First-principles data

Compound & Space group & Theory & Calculated E_g (with SOC) [eV] & expt. \\
\hline
Ba9Sn3N2 & P-3m1 & HSE06 & 0.00 & - \\
orthorhombic YVSb3 & Pbcm & r2SCAN & 0.00 & - \\
monoclinic Ta2PdSe6 & C2/m & HSE06 & 0.00 & band gap = 0 eV (a metal, no gap) \\
Ta2CTeS & P3m1 & HSE06 & 0.00 & - \\
orthorhombic Ti6Ta2Nb & Ibam & r2SCAN & 0.00 & - \\
cubic Y4AlSb & F-43m & r2SCAN & 0.00 & - \\
CaIrPdSn2 & P4/nmm & r2SCAN & 0.00 & - \\
tetragonal La2IrZn3Ge4 & P-4m2 & r2SCAN & 0.00 & - \\